triclinic CuAgSF6 (P1, No. 1) by r2SCAN+rVV10 → volume 13.2 Å³/atom
monoclinic MgSi2Se5 (C2/c, No. 15) by r2SCAN+rVV10 → volume 25.6 Å³/atom
orthorhombic V3BaNS4 (Pmmn, No. 59) by DFT-r2SCAN → volume 18.8 Å³/atom
monoclinic Bi3O4 (C2/c, No. 15) by r2SCAN+rVV10 → volume 18.1 Å³/atom
CoTiN (P4/nmm) by DFT-PBEsol → volume 9.9 Å³/atom
tetragonal NbCrF6 (I4/mmm, No. 139) by r2SCAN+U → volume 17.2 Å³/atom [measured: volume 16.22 Å³/atom (293 K, diffraction)]
orthorhombic SnLa2BaTe2 (Pmmn, No. 59) by DFT-r2SCAN → volume 38.1 Å³/atom
Ca3TeSe2 (Cmcm) by DFT-r2SCAN → volume 29.7 Å³/atom
orthorhombic HfP2Se7 (Fdd2, No. 43) by r2SCAN+rVV10 → volume 30.2 Å³/atom
AlHf3N5 (Pm) by DFT-r2SCAN → volume 12.6 Å³/atom
monoclinic silicon disulfide (SiS2) (P21/c, No. 14) by vdW-DF-cx → volume 22.6 Å³/atom [measured: SiS2 (I-42d): volume 21.34 Å³/atom (diffraction)]
monoclinic PtSb2S4 (P21/m, No. 11) by r2SCAN+rVV10 → volume 22.6 Å³/atom